Computed values

Calculations on La2NiAu (space group No. 51) with r²SCAN yield a net spin moment of 0.00 μB per atom.

Calculations on KCoAsO4 (space group P63) with r²SCAN+U yield a net spin moment of 0.00 μB per atom. In the lab, KCoAsO4 (R-3) shows a saturation moment per atom of 0.3143 μB (powder, in a saturating field, 2 K, SQUID magnetisation).

With r²SCAN, we obtain for KCuVS3 (space group No. 63) a net spin moment of 0.18 μB per atom.

With GGA-PBE, we obtain for LuPtAl2 (space group No. 63) a net spin moment of 0.00 μB per atom.

With GGA-PBE, we obtain for Sc10GaO9 (space group No. 166) a net spin moment of 0.00 μB per atom.

With r²SCAN, we obtain for TiMnCo2H (space group No. 71) a net spin moment of 1.20 μB per atom.

With r²SCAN+D3, we obtain for CaSO4·2H2O gypsum a net spin moment of 0.00 μB per atom.

Calculations on Na2CdZnSb2 (space group No. 31) with GGA-PBE yield a net spin moment of 0.00 μB per atom.

Calculations on ScTi3S6 (space group Cmc21) with r²SCAN (remark: the magnetic order is undecided) yield a net spin moment of 0.00 μB per atom.

With r²SCAN, we obtain for SrLaTiMoO6 (space group No. 2) a net spin moment of 0.00 μB per atom.

Calculations on CaMn2N2 (space group No. 71) with r²SCAN yield a net spin moment of 0.00 μB per atom.

With r²SCAN+U, we obtain for Ba3FeRuO7 (space group No. 107) a net spin moment of 0.00 μB per atom.

Calculations on CuNi4O5 (space group I4/m) with r²SCAN+U yield a net spin moment of 0.90 μB per atom.

With r²SCAN+U, we obtain for BaMg2Mo3O12 (space group No. 176) a net spin moment of 0.00 μB per atom.

With r²SCAN, we obtain for Ag2PdF6 (space group No. 164) a net spin moment of 0.00 μB per atom.

With HSE, we obtain for RbV2HS2 (space group P4/mmm) a net spin moment of 0.00 μB per atom.

Calculations on LiIr2O3(OH)3 (space group No. 8) with r²SCAN+D4 yield a net spin moment of 0.17 μB per atom.

Calculations on BaSrRu2O6 (space group No. 194) with r²SCAN yield a net spin moment of 0.00 μB per atom.

With r²SCAN+U, we obtain for NiInF6 (space group No. 5) a net spin moment of 0.00 μB per atom.

Calculations on LuPtSi (space group No. 189) with r²SCAN yield a net spin moment of 0.00 μB per atom.

Calculations on LuB2C (space group No. 55) with r²SCAN yield a net spin moment of 0.00 μB per atom.

Calculations on Hf2CuAuGa2 (space group No. 115) with GGA-PBE yield a net spin moment of 0.00 μB per atom.

Calculations on Li2Mn(SO4)F2 (space group P-1) with r²SCAN+U yield a net spin moment of 0.00 μB per atom.

With r²SCAN, we obtain for Ti3Fe2NiGe3 (space group No. 38) a net spin moment of 0.00 μB per atom.

Calculations on CuBr (space group No. 129) with r²SCAN yield a net spin moment of 0.00 μB per atom.

With r²SCAN+U, we obtain for CaNi2O4 (space group No. 88) a net spin moment of 0.00 μB per atom.

Calculations on CsInSn2S6 (space group No. 162) with GGA-PBE yield a net spin moment of 0.00 μB per atom.

Calculations on LaPtBH (space group No. 129) with r²SCAN yield a net spin moment of 0.00 μB per atom.

With r²SCAN, we obtain for Ti3Al (space group No. 225) a net spin moment of 0.61 μB per atom.

Calculations on BaPd3Pb5 (space group P6/mmm) with r²SCAN yield a net spin moment of 0.00 μB per atom.

Calculations on MgHAsO4 (space group P2/c) with r²SCAN+D3 yield a net spin moment of 0.00 μB per atom.

With r²SCAN, we obtain for KNb2O4 (space group No. 25) a net spin moment of 0.04 μB per atom.